Calculated properties

barium diazide (#11) by r²SCAN+D3 -> static permittivity 6.8 [experiment: static permittivity = 7.7]
LaAgSb2 (#129) by DFT (PBEsol) -> volume 25.5 Å³ per atom
vanadium oxymonochloride (#59) by hybrid DFT (HSE06) -> energy of formation -2.34 eV per atom [experiment: formation enthalpy = -609 kJ/mol (orthorhombic)]
Bi2Hg3S2Cl8 (#12) by PBE+D3 -> volume 26.8 Å³ per atom [experiment: volume = 26.40 Å³/atom (293 K, diffraction)]
geversite (platinum diantimonide) by r²SCANh -> elastic constant C33 261 GPa, elastic constant C44 62.3 GPa, elastic constant C66 62.3 GPa [experiment: C44 = 59 GPa (pyrite, single crystal, 298 K, ultrasonic pulse-echo)]
BaCuSeF (#129) by hybrid DFT (HSE06) -> lattice constant a 4.235 Å, lattice constant c 9.217 Å [experiment: a = 4.239, c = 9.122 Å]
akimotoite (magnesium metasilicate) by DFT (r2SCAN) -> bulk modulus 212 GPa [experiment: bulk modulus = 210 GPa (ilmenite, 298 K, adiabatic)]
SrMn2As2 (#164) by DFT (r2SCAN) -> spin moment of Mn 4.07 μB [experiment: ordered moment = 3.6 μB (trigonal CaAl2Si2-type, for Mn, neutron diffraction)]
hexagonal Pd2Ge (#189) by r²SCAN+rVV10 -> cohesive energy 4.86 eV per atom
sodium metaborate (#167) by DFT (r2SCAN) -> energy of formation -2.42 eV per atom [experiment: formation enthalpy = -977 kJ/mol (298 K)]
CaAl2Si2O7(OH)2·H2O (#63) by SCAN -> volume 8.8 Å³ per atom [experiment: volume = 8.89 Å³/atom (296 K, diffraction)]
Na2CdGe2S6 (Cc) by DFT (r2SCAN) -> volume 24.3 Å³ per atom [experiment: volume = 23.99 Å³/atom (296 K, diffraction)]
CeIr2 (#227) by PET-OMat (a learned potential that was trained on PBE), at its own relaxed structure and not DFT's -> energy of formation -0.79 eV per atom
SnP2S6 (#146) by HSEsol -> theoretical least direct gap 2.46 eV
Bi4Si3O12 (I-43d) by DFT (r2SCAN) -> lattice constant a 10.309 Å [experiment: a = 10.287 Å (diffraction)]
scheelite-type barium molybdate(VI) (#88) by vdW-DF3-opt2 -> volume 16.6 Å³ per atom [experiment: volume = 16.67 Å³/atom (298 K, diffraction)]